Calculated properties

At the DFT (PBE) level, a two-dimensional crystal of TiVS$_4$ (remark: doubtful: it includes the strain energy of another functional's geometry) shows an energy of formation of -1.0 eV per atom. At the DFT (PBE) level, rhombohedral Ga$_3$Pb$_2$S$_2$ in No. 166 shows a density of states within about 0.2 eV of the Fermi level of 0.553 states/eV per atom. According to GW (G0W0 from PBEsol), tetragonal YOCl in P4/nmm has a theoretical band gap of 6.9 eV. According to PBE0@PBE, tetragonal Li$_2$TaNbO$_6$ in No. 123 has a theoretical smallest direct gap of 4.666 eV. At the DFT (PBEsol) level, a two-dimensional (2D) nanosheet of BiGeSbTe4 (remark: doubtful) shows an electron affinity of 4.9 eV. At the SevenNet-l3i5 (machine-learned potential) level, trigonal ZrWMo$_2$N$_4$ in No. 164 (-0.5% biaxial strain in the (11-20) plane) shows an energy relative to the unstrained cell of 0.781 meV/atom and a mean in-plane stress, positive in tension of -2.287 GPa. According to PBE0@PBE, Mg3CTe in Pm-3m (+1.6% biaxial strain in the (001) plane) has a theoretical band gap of 2.0 eV. According to DFT (PBE), orthorhombic InGaN$_2$ in No. 31 (-1% uniaxial strain along [010]) has a longest distance from Ga to its first shell of neighbours of 2.026 Å and a mean transverse strain of 0.300 %. As measured, unstrained SrTiO3 (I4/mcm) has an electron mass of 1.5 m_e (single crystal, quantum oscillations). According to mBJ, antiferrodistortive strontium titanium oxide (-1.2% biaxial strain in the (001) plane) has a mean electron mass of 0.86 electron masses. According to PBEsol+SOC, a sheet of Re2S3Se (on the lattice of W2S3Se) (remark: doubtful) has a work function of 4.4 eV. Experiment gives unstrained AlSb (F-43m) a longitudinal speed of sound of 4.85 km/s (298 K), a transverse speed of sound of 2.84 km/s and a Debye temperature of 292 K. At the MACE-MPA-0 (machine-learned potential) level, aluminum antimonide (on the lattice of GaSb) shows a longitudinal speed of sound in a polycrystal of 4.608 km/s, a transverse speed of sound in a polycrystal of 2.460 km/s and an elastic Debye temperature of 263.8 K. When ZnSiN2 (Pna21) is measured, a = 5.246, b = 6.28, c = 5.022 Å (powder XRD, on the paper's own axes). At the DFT (r2SCAN) level, wurtzite-derived zinc silicon nitride (+1% uniaxial strain along [100]) shows a lattice constant a of 5.290 Å, a lattice constant b of 6.235 Å, a lattice constant c of 5.019 Å, a density of 4.874 g/cm³, a mean distance to the nearest neighbour of 1.814 Å and a shortest distance from N to its first shell of neighbours of 1.736 Å. According to DFT (PBEsol), tetragonal Li$_2$Fe$_2$PAs in No. 99 (-0.75% uniaxial strain along [001]) has a volume of 14 Å³ per atom. At the DFT (PBEsol) level, TiNb2Si6 in C222 shows an energy of formation of -0.7 eV per atom. According to DFT (LDA), hexagonal Fe$_7$Si$_4$ in No. 187 has a net moment of 0.9 μB per atom. At the DFT (r2SCAN) level, tetragonal BaCaTiO$_4$ in No. 107 (on the lattice of BaSrTiO4) shows a theoretical band gap of 2.2 eV. According to EAM (force field), AgCuAl2 in P2/m (-2.4% biaxial strain in the (001) plane) (remark: doubtful: it relaxed to a cell whose proportions differ from the given one's by over 8%) has a volume of 15 Å³ per atom. According to DFT (PBEsol), trigonal Li$_3$Ag$_3$I$_5$Br in No. 156 has a hole mass (harmonic mean over directions) of 0.686 m_e. At the DFT (PBEsol) level, Ba3Ti2SnO9 in P4/mmm shows a volume of 13 Å³ per atom. At the PBE+D4 level, cubic NaBaIn$_3$P$_4$ in No. 215 shows an energy of formation of -0.2 eV per atom. In the lab, unstrained InAgTe2 (I-42d) shows a volume of 33.02 Å³/atom (diffraction). At the DFT (PBE) level, tetragonal InAgTe$_2$ in No. 113 (+1.5% biaxial strain in the (100) plane) shows a volume of 30 Å³ per atom. At the CHGNet 0.3.0 (machine-learned potential) level, Ba4FeNiO8 in Pc (+1.5% biaxial strain in the (001) plane) shows a volume of 18 Å³ per atom. At the HSE06@PBE level, monoclinic RbLiF$_2$ in No. 15 (+2% uniaxial strain along [100]) shows a theoretical smallest direct gap of 8.596 eV. According to HSE06@PBE, monoclinic Al$_7$N$_2$P$_3$As$_2$ in No. 8 has a theoretical smallest direct gap of 1.679 eV. At the DFT (PBE) level, tetragonal Sr$_2$MnFeO$_6$ in No. 123 (remark: doubtful) shows a density of states within about 0.2 eV of the Fermi level of 0.214 states/eV per atom and a spin polarisation near the Fermi level of 23.81 %. At the DFT (PBE) level, rhombohedral InAlO$_3$ in No. 161 shows a theoretical smallest direct gap of 2.279 eV. At the DFT (PBE) level, trigonal Cd$_2$Hg$_2$S$_3$Se in No. 156 (+2% biaxial strain in the (10-10) plane) (remark: without LO-TO splitting) shows a top optical phonon of 262 cm⁻¹. At the DFT (PBE) level, orthorhombic TiVO$_4$ in No. 31 shows a density of states within about 0.4 eV of the Fermi level of 0.343 states/eV per atom, a spin polarisation near the Fermi level of 94.54 % and a largest spin moment on one atom of 0.998 μB. When Al2Au (Fm-3m) is measured, the volume is 18.00 Å³/atom (diffraction). According to DFT (PBEsol), purple plague (Al2Au) in Fm-3m has a volume of 18 Å³ per atom. According to DFT (PBEsol), HfTiO4 in C2/m has a theoretical smallest direct gap of 2.912 eV. At the DFT (PBEsol) level, orthorhombic cobalt monoboride in No. 62 (-2.4% uniaxial strain along [100]) shows a longest distance from B to its first shell of neighbours of 2.113 Å and a mean transverse strain of 0.756 %. In experiments on Pt (Fm-3m), the bulk modulus is 277 GPa (298 K). At the DFT (PBE) level, Pt in Fm-3m shows a bulk modulus of 252 GPa.